Computed values

Compound, Symmetry, System, lab value, Method, Remark, Result
LaAlSi, "I4_1md, No. 109", (001)-plane biaxial strain: +1%, -, DFT (PBE), -, strain energy Es 1.905 meV atom⁻¹; half-trace of the in-plane stress tensor (compression negative) 1.380 GPa
cubic CaF2, -, -, "highest zone-centre phonon 323 cm⁻¹ (fluorite, single crystal, 300 K, Raman spectroscopy)", PBE+D3(BJ), without LO-TO splitting, highest phonon wavenumber at q = 0 (without LO–TO splitting) 319 cm⁻¹
CaSrRu2O6, "Amm2, No. 38", -, -, SCAN, -, D(E) averaged from about 0.2 eV below to about 0.2 eV above EF 0.310 states/eV per atom; spin polarization near EF -71.96 %; largest local magnetic moment (spin contribution) 1.431 μ_B
Ba2ZrPbO6, "Fm-3m, No. 225", -, -, DFT (PBE), -, cell length a 8.558 Å; theoretical density 7.089 g/cm^3; mean distance to the closest neighbouring atom 2.290 Å; minimum first-shell coordination distance d_min of O 2.095 Å; distance from O to its farthest first-shell neighbor 2.184 Å
Pb6S5Se, "C2/m, No. 12", -, -, revPBE, doubtful, electron band mass 0.16 mₑ
InB7P8, Pmm2, at 1.5 GPa, -, GFN1-xTB (tight binding), doubtful: it relaxed to a cell whose proportions differ from the given one's by over 8%, V/N 16.0 Å^3/atom
ordered Mg0.4Zn0.6O, "Imm2, No. 44", -, -, DFT (PBEsol), -, electron band mass 0.24 mₑ
Rh, Fm-3m, -, melting point 2239 K (fcc), DFT (PBEsol), -, D(E) averaged from about 0.2 eV below to about 0.2 eV above EF 1.282 states/eV per atom; average electron speed at the Fermi level 6.204 10⁵ m/s; melting temperature 2227 K
PbTiO3, "Amm2, No. 38", -, -, DFT-LDA, -, theoretical band gap 2.11 eV
CaPbTi2O6, P4mm, -, -, DFT (PBE), -, cell length a 5.378 Å; cell length c 4.644 Å; theoretical density 5.428 g/cm^3; mean distance to the closest neighbouring atom 1.976 Å; minimum first-shell coordination distance d_min of Pb 2.489 Å; distance from Pb to its farthest first-shell neighbor 2.800 Å
Mg2Zn4S5Se, "P3m1, No. 156", -, -, PET-OMat-S (machine-learned potential), -, lowest zone-centre optic mode frequency (negative when imaginary) 36.14 cm⁻¹
Sc2InGaO6, "R3, No. 146", "R3 ordered phase, 54% dissimilar pairs", -, DFT (PBE), -, V/N 11.8 Å^3/atom
ordered Sn0.5Ge0.5O2, "Cmmm, No. 65", under uniaxial strain of -0.8% in the [100] direction, -, rigid-ion Morse (force field), -, V/N 10.6 Å^3/atom
FeCo2NiB2, "Cm, No. 8", (010)-plane biaxial strain: +1%, -, PET-OMat-S (machine-learned potential), -, V/N 8.9 Å^3/atom
AlSb, -, (001)-plane biaxial strain: -4.5%, unstrained AlSb (F-43m): volume 28.86 Å³/atom (diffraction), DFT-LDA, -, V/N 27.4 Å^3/atom
ZnTe, "P6_3mc, No. 186", -, ZnTe (F-43m): volume 28.22 Å³/atom (diffraction), Stillinger-Weber (force field), -, V/N 28.4 Å^3/atom
V2Mo2O11, R-3m, -, -, LDA+U, doubtful, hole conductivity effective mass (directional harmonic mean) 1.926 mₑ
TaGeSi, "Pmc2_1, No. 26", -, -, PET-OMAD-S (machine-learned potential), -, V/N 15.8 Å^3/atom
Pb2SnTiO6, "P4/mmm, No. 123", -, -, SevenNet-0 (machine-learned potential), -, V/N 13.3 Å^3/atom
SrSnO2, "P4mm, No. 99", -, -, DFT (PBEsol), doubtful: it includes the strain energy of another functional's geometry, ΔHf -1.99 eV atom⁻¹
RuNbO4, Cmmm, +0.8% uniaxial strain along [100], -, HSEsol, -, theoretical band gap 0.00 eV
Pd2Si, P-62m, at 7.5 GPa, "Pd2Si (P-62m) at ambient pressure: band gap 0 eV (a metal, no gap)", r2SCAN meta-GGA, -, theoretical band gap 0.00 eV
LiAuB2Si2, "P-3m1, No. 164", -, -, DFT (PBE), -, D(E) averaged from about 0.2 eV below to about 0.2 eV above EF 0.157 states/eV per atom
wurtzite InSb, -, under uniaxial strain of +2.4% in the [11-20] direction, "InSb (P63mc): a = 4.571, c = 7.522 Å (nanostructure, X-ray diffraction); unstrained InSb (F-43m): density 5.8 g/cm³", DFT (PBE), -, cell length c 7.671 Å; theoretical density 5.319 g/cm^3; mean distance to the closest neighbouring atom 2.872 Å; minimum first-shell coordination distance d_min of In 2.872 Å; distance from In to its farthest first-shell neighbor 2.892 Å; mean lateral strain ε_lat -0.636 %